Simulation summary

- Cd₁₄SnSe₁₆ (Cm, No. 8): HSE06 hybrid DFT calculated Eg 1.24 eV
- Zr3B2N2 (P63/mmc): r2SCAN meta-GGA G 190 GPa, Young's modulus of elasticity 455 GPa
- Mo₂CuZn₂Ge (C2/m, No. 12): r2SCAN meta-GGA formation energy from the elements 0.01 eV/atom
- Cs₂Li₃WAs₃Se (Pc, No. 7): r2SCAN meta-GGA average volume per atom 27.6 Å3/atom
- HgF₂·H₂O (P2₁, No. 4): an optimally tuned hybrid (PBE-based) tuned short-range Fock exchange fraction α 38.8 %, ⟨r²⟩ − ⟨r⟩² of the Wannier function used for tuning 0.68 Å²
- Fe₂AsP₃(101) surface (Pm, No. 6), no spin: r²SCAN+rVV10 (remark: may be polar) surface energy per unit area 2.14 J m⁻²
- Cs₃ZnBr₅ (I4/mcm, No. 140): r2SCAN meta-GGA density 4.02 g cm⁻³, energy above the convex hull of competing phases -4 meV per atom, cohesive energy (E_coh) 2.90 eV/atom
- BaY₃Pt₄ (Pmmn, No. 59): DFT (PBEsol) formation energy from the elements -1.06 eV/atom
- layered LiCoO2 (R-3m): r2SCAN meta-GGA bulk modulus 164 GPa; vs lab value: bulk modulus = 149 GPa (powder, high-pressure X-ray diffraction)
- Heusler Ru2MnSi (Fm-3m): r2SCAN meta-GGA average volume per atom 12.7 Å3/atom
- NaBiTe2 (C2/c): r²SCAN+rVV10 calculated direct band gap 0.86 eV
- Sc5SiSe4 (I4/m): r²SCAN+rVV10 elongation of the equilibrium crystal habit 1, flatness of the minimum-surface-energy crystal shape 1, average surface energy of the equilibrium crystal shape 0.80 J m⁻², E_f of a 5 nm nanoparticle -1.548 eV/atom, sphericity Ψ of the equilibrium particle shape 0.84, area fraction of {001} facets in the Wulff shape 35 %
- DyYGaAlO₆(1-12) surface (P-1, No. 2): r2SCAN meta-GGA surface energy per unit area 1.55 J m⁻²
- SrLaAsS (R3m, No. 160): G0W0@r²SCAN (with r²SCAN's spin-orbit coupling added) calculated direct QP gap (G₀W₀+SOC) 1.82 eV, calculated energy difference between the lowest direct and fundamental quasiparticle gaps (G₀W₀ including spin–orbit coupling) 0.42 eV
- Re₂B₃ (P-3m1, No. 164): DFT (PBEsol) density 14.09 g cm⁻³, energy above the convex hull of competing phases 2 meV per atom, density of states at the Fermi level 0.27 per eV per atom
- BiHgO2Cl (C2/m), (110) surface: r²SCAN+D4 surface energy per unit area 0.42 J m⁻²